First-principles data

## V<sub>4</sub>GaAlN<sub>2</sub> (space group P-6m2, No. 187)
PBEsol results
bulk modulus: 188 GPa

## CsKLi<sub>2</sub>Sn<sub>2</sub>S<sub>4</sub> (space group Cm, No. 8)
PBE0 results
calculated lowest direct band-gap energy E<sub>dir</sub>: 3.046 eV

## In<sub>2</sub>GaN<sub>3</sub> (space group P-3m1, No. 164)
PET-OMAD-S (machine-learned potential) results
atomic volume: 11.5 Å³/atom

## ScZn2In (space group P4/mmm)
PET-OMat-S (machine-learned potential) results
Voigt–Reuss–Hill shear modulus: 29.41 GPa
modulus of elasticity (Hill average): 77.28 GPa
elastic tensor component C<sub>11</sub>: 107.2 GPa
elastic tensor component C<sub>12</sub>: 33.88 GPa
elastic tensor component C<sub>13</sub>: 64.70 GPa
elastic tensor component C<sub>33</sub>: 82.32 GPa

## Zr<sub>2</sub>ZnAl (space group I4/mmm, No. 139)
HSE06 results
remark: doubtful: it includes the strain energy of another functional's geometry
ΔE<sub>f</sub>: -0.37 eV per atom

## Pd<sub>5</sub>Au<sub>2</sub>Cu (space group I4/mmm, No. 139)
PBEsol results
calculated electronic band gap: 0.00 eV

## LaCo4Al3 (space group R-3m)
PBEsol results
remark: without LO-TO splitting
highest optical phonon frequency at Γ: 395 cm^-1

## ilmenite NiTiO3 (space group R-3)
SCAN+rVV10 results
remark: not the ground state
calculated electronic band gap: 2.35 eV

## In<sub>4</sub>P<sub>2</sub>AsSb (space group P3m1, No. 156)
CAM-B3LYP results
calculated electronic band gap: 2.45 eV

## Ta2Nb (space group P4/nmm)
HSE06 results
calculated electronic band gap: 0.00 eV

## La<sub>2</sub>Pd<sub>2</sub>GeAs (space group P-6m2, No. 187), at 2 gigapascals
rev-vdW-DF2 results
atomic volume: 22.5 Å³/atom

## CsPbCl3 (space group R-3c)
SCAN+rVV10 results
calculated lowest direct band-gap energy E<sub>dir</sub>: 2.401 eV

## CuAl3Sb2Te2 (space group P-4m2)
HSE06 results
ΔE<sub>f</sub>: -0.39 eV per atom

## L12 ZrRh<sub>3</sub>
PET-MAD-S 1.6 (machine-learned potential) results
atomic volume: 15.2 Å³/atom
lab value: volume 14.68 Å³/atom (diffraction)

## CaNiAgSi<sub>2</sub> (space group I-4m2, No. 119)
HSE12s results
calculated electronic band gap: 0.00 eV

## PbZn<sub>3</sub>SSe<sub>3</sub> (space group Cm, No. 8), in the unit cell of HgZn<sub>3</sub>SSe<sub>3</sub>
PET-OMat-S (machine-learned potential) results
remark: without LO-TO splitting
highest optical phonon frequency at Γ: 313 cm^-1